Calculated properties

Ta3NiC4 in Immm; GGA-PBEsol; calculated density: 13.26 g/cc; avg. NN distance r_NN: 1.862 Å; a: 3.139 Å; unit cell dimension b: 4.417 Å; lattice constant c: 11.73 Å; mean first-shell distance at the Ta site: 2.279 Å
LuInSi2O7 in C2; MACE-MPA-0+D3(BJ) (machine-learned potential); Voigt–Reuss–Hill shear modulus: 65.70 GPa; polycrystalline Young's modulus (Hill): 172.0 GPa; Poisson's ratio ν_H in the Hill approximation: 0.309; v_L (polycrystal): 6.522 km/s; polycrystalline transverse sound velocity: 3.428 km/s; Debye temperature Θ_D from the average sound velocity: 493.6 K
GaAlAs2 in Pmc21; r²SCAN+D3(BJ); calculated band-gap energy: 1.44 eV
CsLaNF in R3m, uniaxial strain ∥ [11-20]: +3%, transverse dimensions constant; HSE06@PBE; calculated band-gap energy: 2.43 eV
Y2V2O3S3 in P-4m2; GGA-PBEsol; volume: 16.1 Å³/atom
Sb2Se3 in Pnma, -4.5% uniaxial strain along [001]; r²SCAN+rVV10; calculated minimum direct energy gap: 0.836 eV; vs observed: unstrained Sb2Se3 (Pnma): smallest direct gap 1.22 eV
zinc selenide in P6222; GGA-PBEsol (remark: without LO-TO splitting); ω_max(Γ): 239 cm⁻¹; vs observed: ZnSe (zinc blende, F-43m): highest zone-centre phonon 205 cm⁻¹ (powder, 300 K, Raman scattering)
Al4P3As in P-4m2; HSE06 hybrid DFT; calculated band-gap energy: 2.10 eV